DFT results

PET-OMat-S+D3(BJ) (machine-learned potential) predicts that CaZn2S2Se in P3m1 has a volume of 23.8 Å³ per atom. DFT (PBE) predicts that Li2PbSn in P4/mmm (+1.5% uniaxial strain parallel to [110]) (remark: doubtful: the k-mesh, or the interpolation on it, may be too coarse) has a density of states within about 0.2 eV of the Fermi level of 0.397 states/eV per atom and a mean Fermi velocity of 9.995 10⁵ m/s. DFT (PBE) predicts that LaCuNCl in R3m has a volume of 23.4 Å³ per atom. PW91 predicts that tetragonal rutile stannic oxide (under biaxial strain of +1.5% in the (001) plane) has a calculated band gap of 0.00 eV. When unstrained SnO2 (rutile, P42/mnm) is measured, the band gap is 3.62 eV (298 K). DFT (PBEsol) gives Fe2Co2PtNi in Amm2 ((010) biaxial strain, ε∥ = +2.4%, ε⊥ = 0) (remark: doubtful) an energy relative to the unstrained cell of 18.63 meV/atom. PBE0@PBE predicts that anatase hafnium dioxide in I41/amd (under biaxial strain of -2% in the (001) plane) has a calculated smallest direct gap of 7.486 eV. As measured, unstrained HfO2 (monoclinic, P21/c) has a smallest direct gap of 5.61 eV (powder, 300 K, diffuse reflectance). GFN1-xTB (tight binding) predicts that InGa2AlP4 in R3m has a volume of 22.9 Å³ per atom. r2SCAN meta-GGA predicts that B5AlN6 in P31m has a hole mass (harmonic mean over directions) of 0.721 m_e. DFT (PBEsol) gives Y3Sc3FeSb2 in Amm2 a volume of 23.5 Å³ per atom. LAK gives TiW2NbO8 in Cmm2 (remark: doubtful: it includes the strain energy of another functional's geometry) a formation energy of -2.59 eV per atom. DFT-LDA gives H2PbCr2As2O10 in C2/m a largest spin moment on one atom of 2.745 μB. GFN1-xTB (tight binding) gives Co3Ni2Si10 in C2/m (-2% uniaxial strain parallel to [001]) a volume of 14.0 Å³ per atom.